According to r2SCAN meta-GGA, Pd₃In [No. 221] (ε_[111] = +1.6%, uniaxial) has an a of 4.015 Å, a mass per unit volume of 11.14 g cm⁻³, a mean nearest-neighbor separation of 2.819 Å, a shortest In–neighbor distance in the first coordination shell of 2.819 Å, a longest In–neighbour distance in the first coordination sphere of 2.858 Å and an average strain perpendicular to the loading direction of -0.480 %. At the r2SCAN meta-GGA level, La6TiNbBi10 [P-31m] shows an a of 9.832 Å, a cell length c of 6.459 Å, a mass per unit volume of 9.410 g cm⁻³, a mean nearest-neighbor separation of 3.132 Å, a shortest Bi–neighbor distance in the first coordination shell of 2.957 Å and a longest Bi–neighbour distance in the first coordination sphere of 3.606 Å. According to r2SCAN meta-GGA, ordered Cd₀.₆Zn₀.₄Te [No. 8] (+1.6% equibiaxial strain in (100)) has an a of 14.95 Å, a unit-cell parameter b of 4.566 Å, a cell length c of 11.23 Å, a mass per unit volume of 5.569 g cm⁻³, a mean nearest-neighbor separation of 2.717 Å and a shortest Zn–neighbor distance in the first coordination shell of 2.646 Å. At the r2SCAN meta-GGA level, Ba₃GeAlSn₂ [No. 44] (ε_[100] = -3%, uniaxial) shows an a of 4.443 Å, a unit-cell parameter b of 5.277 Å, a cell length c of 20.58 Å, a mass per unit volume of 5.155 g cm⁻³, a mean nearest-neighbor separation of 3.030 Å and a shortest Al–neighbor distance in the first coordination shell of 2.502 Å. At the r2SCAN+D3(BJ) level, C₃H₅N₃O₈ [No. 36] (at a pressure of 2 GPa) shows an a of 13.72 Å, a unit-cell parameter b of 9.102 Å, a cell length c of 5.515 Å, a mass per unit volume of 2.035 g cm⁻³, a mean nearest-neighbor separation of 1.176 Å and a shortest C–neighbor distance in the first coordination shell of 1.084 Å. Measurements on C3H5N3O8 (Cmc21) find a = 14.046, b = 9.607, c = 5.903 Å (293 K, diffraction, on the paper's own axes). According to HSE06 hybrid DFT, PbCd₃S₄ [No. 6] has an a of 7.087 Å, a unit-cell parameter b of 4.202 Å, a cell length c of 7.442 Å, a mass per unit volume of 5.051 g cm⁻³, a mean nearest-neighbor separation of 2.574 Å and a β angle of the conventional unit cell of 93.75 °. According to HSE06 hybrid DFT, Cu₄ZnCdSn₂S₈ [No. 5] (-1% equibiaxial strain in (001)) has an a of 7.694 Å, a unit-cell parameter b of 10.93 Å, a cell length c of 7.845 Å, a mass per unit volume of 4.660 g cm⁻³, a mean nearest-neighbor separation of 2.345 Å and a shortest Sn–neighbor distance in the first coordination shell of 2.399 Å. At the r2SCAN meta-GGA level, BaLaFe2O6 [P4/mmm] shows an a of 3.927 Å, a cell length c of 7.797 Å, a mass per unit volume of 6.683 g cm⁻³ and a mean nearest-neighbor separation of 2.108 Å.